{"formula": "PbS2Zn", "sg": "P3m1", "case": "at 2 GPa", "xc": "DFT-LDA", "hole effective mass (harmonic mean over directions) [m0]": 0.526}
{"formula": "Sn2Zr2Se7Te", "sg": "Pm", "xc": "rev-vdW-DF2", "heat of formation [eV/atom]": -0.8}
{"formula": "Ca2O2Se2Zr", "sg": "I4/mmm", "xc": "DFT (PBEsol)", "lowest Γ-point phonon frequency excluding acoustic modes (imaginary reported as negative) [1/cm]": -87.34, "average high-frequency dielectric constant": 6.737, "zero-frequency electronic refractive index (directional average)": 2.595}
{"formula": "BaLa2PdO5", "sg": "P4/mbm", "xc": "r2SCAN meta-GGA", "reflectance (589 nm) [%]": 17.43, "RI at 589 nm": 2.433, "k (589 nm)": 0.000, "RI at 193 nm": 1.965, "k (193 nm)": 0.986}
{"formula": "CrF6Sr", "sg": "R-3m", "xc": "DFT (PBEsol)", "lattice parameter a [angstrom]": 7.109, "cell parameter along the c axis [angstrom]": 6.799, "density ρ [g/cm^3]": 4.245, "mean NN distance [angstrom]": 1.924, "expt.": "a = 7.109, c = 6.863 Å"}
{"formula": "KPZn", "sg": "P-6m2", "case": "on the lattice of RbZnP", "xc": "HSE06 hybrid DFT", "mean NN distance [angstrom]": 2.787, "⟨d⟩ from the K site to its 12 NNs [angstrom]": 3.616}
{"formula": "ordered Ga2S0.5Te2.5", "sg": "C2/m", "xc": "DFT (PBEsol)", "heat of formation [eV/atom]": -0.2}
{"formula": "Fe2MnSi3", "sg": "Cmmm", "xc": "r2SCAN meta-GGA", "aggregate compressional wave velocity VP [km/s]": 7.675, "vt (polycrystal) [km/s]": 4.482, "θD from elastic constants [K]": 625.9}
{"formula": "C2CuN3", "sg": "Cmcm", "xc": "r2SCAN+D3(BJ)", "electron effective mass [m0]": 0.37}
{"formula": "Ba2NbO6Ti", "sg": "P4/mmm", "xc": "WC", "remark": "doubtful: it includes the strain energy of another functional's geometry", "heat of formation [eV/atom]": -3.1}
{"formula": "Fe8Ge4Li3Zn", "sg": "I4/mmm", "xc": "r2SCAN meta-GGA", "remark": "doubtful: it relaxed to a cell whose proportions differ from the given one's by over 8%", "net magnetization [Bohr magnetons per atom]": 1.3}
{"formula": "C2P2Ti3V", "sg": "P3m1", "xc": "DFT (PBEsol)", "near-Fermi-level density of states (DOS, window half-width ≈ 0.4 eV) [states/eV per atom]": 0.463}
{"formula": "AlMo12Ti", "sg": "P2/m", "case": "at 12 GPa", "xc": "DFT (PBEsol)", "volume [Å^3/atom]": 15}
{"formula": "FeRuSnZr", "sg": "F-43m", "xc": "BLYP", "near-Fermi-level density of states (DOS, window half-width ≈ 0.4 eV) [states/eV per atom]": 0.383}
{"formula": "SnSbSe2", "sg": "P21/m", "xc": "r2SCAN meta-GGA", "lattice parameter a [angstrom]": 5.058, "lattice parameter b [angstrom]": 4.117, "cell parameter along the c axis [angstrom]": 11.22, "density ρ [g/cm^3]": 5.670, "mean NN distance [angstrom]": 2.653, "β angle of the conventional unit cell [degrees]": 92.44}
{"formula": "CuI4In", "sg": "C2/m", "xc": "rev-vdW-DF2", "volume [Å^3/atom]": 33}